First-principles data

## LiAg2RuF8 in #10
HSE results
calculated smallest direct band-gap energy Eg,dir: 0.19 eV

## Cs2LiLuCl6 in #225
r2SCAN+rVV10 results
Vzz(Cs): 0.00 ×10²¹ V/m²
Vzz(Li): 0.00 ×10²¹ V/m²
Vzz(Lu): 0.00 ×10²¹ V/m²
Vzz(Cl): 5.15 ×10²¹ V/m²
chlorine electric field gradient (EFG) asymmetry parameter: 0.00
magnitude of CQ(Cl): 10.2 MHz

## HoRh2Ge2 in #139
r²SCAN results
imaginary part of the dielectric constant due to interband transitions at 0.5 eV: 47
imaginary part of the dielectric constant due to interband transitions at 0.75 eV: 39
imaginary part of the dielectric constant due to interband transitions at 1 eV: 31
imaginary part of the dielectric constant due to interband transitions at 1.25 eV: 23
imaginary part of the dielectric constant due to interband transitions at 1.5 eV: 20
imaginary part of the dielectric constant due to interband transitions at 2 eV: 16

## KTlO2 in R-3m
r2SCAN shifted to the HSE06 gap results
refractive index n (λ → ∞): 2.11
optical permittivity ε_opt: 4.44
index of refraction n for 589 nm light: 2.23
Δn(λ → ∞): 0.137
birefringence (λ = 589 nm): 0.160
direct optical absorption onset E_onset at 1 μm⁻¹: 2.69 eV

## GdCoSi in #129
r²SCAN results
stiffness matrix element C11: 190 GPa
stiffness matrix element C12: 40.8 GPa
stiffness matrix element C13: 68.1 GPa
stiffness matrix element C33: 110 GPa
stiffness matrix element C44: 67.0 GPa
stiffness matrix element C66: 117 GPa

## C17H13NO3 in #2
r2SCAN+rVV10 results
V/N: 9.3 Å^3/atom

## HfFeCoSn in #216
r²SCAN results
imaginary part of the dielectric constant due to interband transitions at 3 eV: 17
imaginary part of the dielectric constant due to interband transitions at 5 eV: 12

## Ir2SnSi in #59
r²SCAN results
E_f: -0.54 eV/atom

## Rb3TlPa2Se6 in #12
r2SCAN+rVV10 results
calculated bandgap: 0.72 eV

## Nb2PtSn in P4/mmm
r²SCAN results
remark: metallic, and in good metals electrons carry most of the heat
bulk/shear modulus ratio: 4.38
longitudinal speed of sound: 4.62 km/s
transverse sound velocity: 1.93 km/s
Debye-averaged speed of sound: 2.18 km/s
Debye temperature: 249 K
minimum phonon thermal conductivity: 0.69 W/m·K

## YCuAsO in #129
r²SCAN results
4d-projected electron count per Y site in the occupied bands: 1.4
EF-referenced center of mass of the occupied Y 4d partial DOS: -4.30 eV
3d-projected electron count per Cu site in the occupied bands: 9.7
EF-referenced center of mass of the occupied Cu 3d partial DOS: -3.10 eV
4s-projected electron count per As site in the occupied bands: 1.7
EF-referenced center of mass of the occupied As 4s partial DOS: -11.06 eV

## GeO2 in C2221
r2SCAN shifted to the HSE06 gap results
refractive index n (λ → ∞): 1.59
optical permittivity ε_opt: 2.51
index of refraction n for 589 nm light: 1.60
Δn(λ → ∞): 0.005
birefringence (λ = 589 nm): 0.004
V-number: 51
experiment: GeO2 (P42/mnm): electronic permittivity = 4.4 (along c); GeO2 (hexagonal, P3121): size of the birefringence = 0.04; GeO2 (quartz, P3121): refractive index = 1.735

## SrZn2Ga3 in #191
r²SCAN results
Vzz(Sr): 1.99 ×10²¹ V/m²
strontium electric field gradient (EFG) asymmetry parameter: 0.00
magnitude of CQ(Sr): 14.7 MHz
max. NQR freq. (Sr): 2.44 MHz
Vzz(Zn): -3.57 ×10²¹ V/m²
zinc electric field gradient (EFG) asymmetry parameter: 0.00

## Sc3Ga2Al in #123
r²SCAN results
real part of the dielectric function at 633 nm: -1.7
imaginary part of the dielectric function at 633 nm: 28

## Sn2SiSe4 in Cm
r2SCAN+rVV10 results
calculated aV (lowest direct gap): 5.65 eV
bulk modulus of elasticity: 18.9 GPa

## Ti4GeTe8 in #160
r2SCAN+rVV10 results
Bader volume averaged over Ti sites: 11.6 Å³
Bader volume averaged over Ge sites: 22.3 Å³
Bader volume averaged over Te sites: 36.1 Å³